Simulation summary

At the r2SCAN level, Sc2HfGeSe6 (R-3, rhombohedral) shows a calculated band gap of 0.92 eV.

At the DD-r2SCANH level, BeSi30N40 (Pm) shows a calculated band gap of 4.92 eV.

At the HSE06 level, BaSrTa2O4N2 (Pmma, orthorhombic) shows a calculated band gap of 1.63 eV. As measured, BaSrTa2O4N2 (alloy, Pm-3m) has a band gap of 1.95 eV (diffuse reflectance).

According to r2SCANh, BaCa8Ga9Ta3Si6O42 (C2, monoclinic) has a calculated band gap of 5.60 eV.

According to HSE06, Al2TeO6 (P42/mnm, tetragonal) has a calculated band gap of 4.36 eV.

According to r2SCAN+rVV10, elpasolite Cs2AgBiBr6 has a calculated band gap of 1.60 eV. When it is measured, the band gap is 2.1 eV (double perovskite, indirect, approximate).

At the HSE06+D3 level, Cs3Li2CuTe3 (Pmmn, orthorhombic) shows a calculated band gap of 2.22 eV.

At the r2SCAN level, Sc3TlB5 (P-3m1, trigonal) shows a calculated band gap of 0.00 eV.

According to HSE06, Y5AgSe8 (C2/m, monoclinic) has a calculated band gap of 1.69 eV.

According to r2SCAN, BaThSc2PtGeN (P4/nmm, tetragonal) has a calculated band gap of 0.00 eV.

At the HSE06 level, Dy2Pt2O7 (Imma, orthorhombic) (remark: 4f levels left out) shows a calculated band gap of 3.01 eV.

According to r2SCAN, HfTi5Cr6C9 (Cm, monoclinic) has a calculated band gap of 0.00 eV.

According to HSE06 with spin-orbit coupling, wurtzstannite Cu2CdGeS4 has a calculated band gap of 1.67 eV. As measured, it has a band gap of 2.05 eV (orthorhombic).

At the HSE06 level, PbB2O4 (Ama2, orthorhombic) shows a calculated band gap of 5.51 eV.

At the HSE06 level, kesterite Ag2CdSnSe4 shows a calculated band gap of 0.88 eV.

According to r2SCAN+U, Rb2CoSi3O9 (P-1) has a calculated band gap of 1.63 eV.

According to HSE06, KNaGa2Ti4O12 (P-1, triclinic) has a calculated band gap of 4.84 eV.

According to r2SCANh, Cu12Hg5BeSn6Se18S6 (P1, triclinic) has a calculated band gap of 0.48 eV.

At the HSE06 level, Li2Si4O9 (C2/c, monoclinic) shows a calculated band gap of 7.27 eV.

At the HSE06+D3 level, TlAuS2 (P42/m, tetragonal) shows a calculated band gap of 2.47 eV.

According to r2SCAN+rVV10, LaIr (Cmcm) has a calculated band gap of 0.00 eV.

At the r2SCAN level, W2B2C (P63/mmc, hexagonal) shows a calculated band gap of 0.00 eV.

According to r2SCANh, Ca4ZnO5 (I4, tetragonal) has a calculated band gap of 4.77 eV.

At the HSE06 level, SrNb6O16 (Amm2, orthorhombic) shows a calculated band gap of 3.14 eV.